Compound  Space group  System  Method  Remark  Result  experimental value
ThRu2  Fd-3m  +2% biaxial strain in the (001) plane  AM05  doubtful: the average over energy may be far from the value at the Fermi level itself, and can even change the other way  density of states within about 0.2 eV of the Fermi energy 1.213 states/eV per atom  -
TiIr2Al3  P-3m1, no. 164  -  MACE-MPA-0 (machine-learned potential)  without LO-TO splitting  top zone-centre optical mode 294 cm-1  -
TaMoCo6  P4/mmm, no. 123  -  PBE  -  unit cell dimension a 3.615 Å; length of lattice vector c 7.233 Å; ρ 11.08 g/cm3; mean distance to the closest neighbouring atom 2.531 Å  -
w-BAs  -  -  PBEsol  without LO-TO splitting  top zone-centre optical mode 701 cm-1  BAs (zinc blende, F-43m): highest zone-centre phonon 697.7 cm⁻¹ (single crystal, Raman spectroscopy)
AlIn2Ga3N6  Cm  +1% uniaxial strain along [100]  LDA  -  hole effective mass (harmonic mean over directions) 0.381 m_e; strain energy per atom 0.905 meV atom⁻¹; uniaxial normal stress (compression negative) 2.363 GPa  -
La2ScAlO6  I4/m, no. 87  -  PW91  -  computed smallest direct gap 3.567 eV  -
Ga2CO  P3m1, no. 156  external pressure of 7.5 GPa  PBE  -  density of states within about 0.2 eV of the Fermi energy 0.123 states/eV per atom  -
Na6SiWO8  P2, no. 3  +1% equibiaxial strain in (100), other strain components zero  LDA  doubtful  hole effective mass (harmonic mean over directions) 2.927 m_e  -
Ni  Fm-3m  spins ferromagnetic  WC  -  density of states within about 0.4 eV of the Fermi energy 1.501 states/eV per atom; spin polarisation near the Fermi level -66.96 %; largest local spin magnetic moment μ_spin 0.618 μB  Ni (Fm-3m): ordered moment 0.62 μB (for Ni, neutron scattering)
Bi2SSeTe  -  two-dimensional structure  PBE+D3(BJ)  -  lowest optical phonon frequency at Γ (imaginary shown as negative) 42.69 cm-1  -
body-centered cubic Mg  -  -  r²SCAN+D3(BJ)  -  density of states within about 0.2 eV of the Fermi energy 0.374 states/eV per atom; mean Fermi speed 11.14 10⁵ m/s  -
Ti2InC  P63/mmc  at 12 GPa  LDA  -  density of states within about 0.2 eV of the Fermi energy 0.288 states/eV per atom  -
Sc2GaAlO6  P-6m2  -2.4% biaxial strain in the (11-20) plane  SevenNet-0 (machine-learned potential)  -  strain energy per atom 10.94 meV atom⁻¹; average in-plane normal stress (+ tensile, − compressive) -6.617 GPa  -
MgGeN2  P3m1, no. 156  (0001) biaxial strain, ε = +0.5%  PBEsol  without LO-TO splitting  top zone-centre optical mode 811 cm-1  -
NaInO2  R-3m, no. 166  (0001) biaxial strain, ε = +1.6%  PBE  -  m_e* 0.26 m_e  -
CdZnTe2  R3m  -2% biaxial strain in the (0001) plane  PET-OMat-S (machine-learned potential)  without LO-TO splitting  top zone-centre optical mode 168 cm-1  -
Cs2NaCoF6  Fm-3m, no. 225  -1.5% [111] uniaxial strain  PBEsol  -  unit cell dimension a 8.633 Å; ρ 4.768 g/cm3; mean distance to the closest neighbouring atom 2.206 Å; smallest first-neighbour distance of cobalt 1.945 Å; maximum distance from Co to its first-shell neighbors 1.945 Å; mean lateral strain ε_lat 0.405 %  -
GeC  Cm, no. 8  -  GFN1-xTB (tight binding)  -  cell volume per atom 14 Å³ per atom  -
Fe2Pt3Pd3  P4mm  +1.6% biaxial strain in the (001) plane  PBEsol  doubtful  strain energy per atom 5.638 meV atom⁻¹  -
ZrNF  F-43m, no. 216  -  GW (G₀W₀@PBE)  -  computed smallest direct gap 5.025 eV  -
IrNi2Cu2  R-3m, no. 166  -  PET-OMat-S (machine-learned potential)  -  cell volume per atom 12 Å³ per atom  -
InLiO  P4/mmm, no. 123  -  LDA  without LO-TO splitting  top zone-centre optical mode 388 cm-1  -
CsCl-type ErZn  -  -  PBEsol  not the ground state  bulk modulus 55 GPa  -
HfVSe4  Cmmm, no. 65  -  MS2  -  magnetic moment 0.2 μ_B/atom  -